tetragonal rutile vanadium dioxide, +2.25% equibiaxial strain in (110) / CHGNet 0.3.0 (machine-learned potential) (remark: doubtful: it relaxed to a cell whose proportions differ from the given one's by over 8%) / volume 10.6 Å³/atom; vs experiment: unstrained VO2 (P42/mnm): volume 9.77 Å³/atom (diffraction)
orthorhombic SnSi2O6 in C222, -0.8% equibiaxial strain in (001) / MACE-MPA-0 (machine-learned potential) / volume 16.4 Å³/atom
cubic Sr2TiMnO6 in Fm-3m / mBJ / largest spin moment on one atom 2.582 μB
Be12Zr in I4/mmm / GGA-PBEsol / formation energy -0.17 eV/atom
titania(B) in C2/m, -1.6% equibiaxial strain in (001) / PET-OMat-S (machine-learned potential) / volume 12.0 Å³/atom; vs experiment: unstrained TiO2 (P42/mnm): volume 10.38 Å³/atom (diffraction)
hexagonal Tl (thallium metal) in P63/mmc, +1% equibiaxial strain in (0001) / r²SCAN (remark: doubtful) / energy relative to the unstrained cell 0.719 meV/atom
hexagonal CaPt5 in P6/mmm, -2% equibiaxial strain in (11-20) / GGA-PBEsol / volume 17.5 Å³/atom
rhombohedral PdCoOS in R3m / SevenNet-l3i5 (machine-learned potential) / bulk modulus 142 GPa
NaSb in P4/mmm / GGA-PBEsol (remark: without LO-TO splitting) / highest zone-center phonon frequency 184 cm-1
cubic TaNiSi in F-43m / GGA-PBE (remark: doubtful: it includes the strain energy of another functional's geometry) / formation energy -0.33 eV/atom
Cd2STe in P3m1, -0.5% uniaxial strain along [11-20] / HSE / calculated smallest direct gap 0.846 eV
rock-salt calcium sulphide, +1.2% equibiaxial strain in (111) / HSE / calculated band gap 3.42 eV; vs experiment: unstrained CaS (Fm-3m): band gap 4.4 eV
orthorhombic Pb3HfNb2O9 in Cmmm, +1.2% equibiaxial strain in (001) / GGA-PBE (remark: doubtful) / energy relative to the unstrained cell 4.246 meV/atom
trigonal Sc2GaN3 in P-3m1, lattice parameters set to Sc2AlN3 values / MACE-MPA-0 (machine-learned potential) / elastic constant C44 111.1 GPa / Poisson's ratio (Hill average) 0.268 / longitudinal speed of sound in a polycrystal 8.799 km/s / transverse speed of sound in a polycrystal 4.952 km/s / elastic Debye temperature 748.9 K
rhombohedral Tl3SbO3 in R3m / HSE / calculated band gap 1.69 eV
wurtzite magnesium telluride, +1.5% equibiaxial strain in (10-10) / RPBE / energy relative to the unstrained cell 2.321 meV/atom / mean in-plane stress, positive in tension 0.759 GPa
tetragonal TiAu2 in I4/mmm, +0.8% equibiaxial strain in (001) / r²SCAN (remark: without LO-TO splitting) / highest zone-center phonon frequency 222 cm-1
tetragonal NaAuRe2O8 in I-4 / r²SCAN / hole mass (harmonic mean over directions) 4.737 m_e
Cu2ClBr in R-3m / GGA-PBEsol / volume 17.2 Å³/atom
ZrO2 in P42/nmc / GGA-PBE (remark: without LO-TO splitting) / highest zone-center phonon frequency 621 cm-1; vs experiment: highest zone-centre phonon 648 cm⁻¹ (tetragonal, powder, Raman spectroscopy)
stannite CZGSe, 4 GPa / GGA-PBEsol / volume 20.4 Å³/atom; vs experiment: Cu2ZnGeSe4 (I-42m) at ambient pressure: volume 21.73 Å³/atom (diffraction)
HfZrS4, sheet, -3% biaxial strain in its plane / GGA-PBE / energy relative to the unstrained cell 22.51 meV/atom / mean in-plane stress, positive in tension -3.159 N/m
orthorhombic In3GaSe4 in Cmmm, +1.5% strain applied along the [001] axis / MACE-MPA-0 (machine-learned potential) / volume 25.5 Å³/atom
tetragonal Mg6CdFeO8 in P4/mmm, +1% equibiaxial strain in (001) / PET-OMat-S (machine-learned potential) / energy relative to the unstrained cell 1.541 meV/atom / mean in-plane stress, positive in tension 2.321 GPa